DFT results

- ordered SrSn0.25Si0.75 (space group Pmm2): DFT-r2SCAN atomic volume 29.5 A^3/atom
- Al1 Ge1 Pt1 (space group Pnma): DFT-PBEsol atomic volume 17.3 A^3/atom
- Ho1 O2 Sb1 Th1 (space group I4mm): DFT-r2SCAN atomic volume 19.6 A^3/atom
- La2Ir3Be (space group R-3m): DFT-PBE atomic volume 18.3 A^3/atom
- BaAcIn6 (space group Fm-3m): DFT-PBE atomic volume 30.8 A^3/atom
- SiCl2 (space group Cmcm): r²SCAN+rVV10 atomic volume 28.6 A^3/atom; vs experiment: SiCl2 (C2/c): volume = 30.35 Å³/atom (293 K, diffraction)
- Au1 Cs1 Zn2 (space group R-3m): DFT (LDA) atomic volume 26.7 A^3/atom
- At6 K2 Pt1 (space group Fm-3m): r²SCAN+rVV10 atomic volume 41.1 A^3/atom
- SbS3F5 (space group C2): r²SCAN+D4 atomic volume 19.4 A^3/atom
- TbTl7 (space group P4/mmm): DFT-r2SCAN atomic volume 28.4 A^3/atom
- Ge1 Mn3 S4 (space group I4/mmm): r²SCAN+rVV10 atomic volume 17.6 A^3/atom
- Al1 Li1 Rh2 (space group Fm-3m): DFT-r2SCAN atomic volume 12.6 A^3/atom
- Ba3 Bi1 In9 Te2 (space group I4/mmm): r²SCAN+rVV10 atomic volume 32.5 A^3/atom
- Al1 Ge1 K1 (space group P-6m2): DFT-r2SCAN atomic volume 28.9 A^3/atom
- As4 Be1 Sn2 Zn1 (space group I-4): DFT-r2SCAN atomic volume 23.7 A^3/atom
- H3 Sm1 (space group I4/mmm): DFT-r2SCAN atomic volume 9.4 A^3/atom
- Na4ZnPCl3 (space group P63/mmc): DFT-r2SCAN atomic volume 21.5 A^3/atom
- AlO(OH) (space group Pmn21): r²SCAN+D4 atomic volume 7.0 A^3/atom; vs experiment: volume = 7.05 Å³/atom (diffraction)
- Ge1 Pt1 Zn6 (space group Fm-3m): DFT-PBEsol atomic volume 14.3 A^3/atom
- Cu1 Ge1 Sb1 Zr1 (space group P4/nmm): DFT-PBE atomic volume 19.0 A^3/atom
- Pb2 Pd1 (space group Fm-3m): DFT-r2SCAN atomic volume 25.6 A^3/atom; vs experiment: Pb2 Pd1 (I4/mcm): volume = 22.95 Å³/atom (diffraction)
- 211 MAX phase Ti2AlC: DFT-r2SCAN atomic volume 13.9 A^3/atom
- monoclinic As2Te3: optB86b-vdW atomic volume 28.6 A^3/atom; vs experiment: volume = 28.25 Å³/atom (diffraction)
- H4 Li2 Pd1 (space group I4_1/acd): r²SCAN+rVV10 atomic volume 9.1 A^3/atom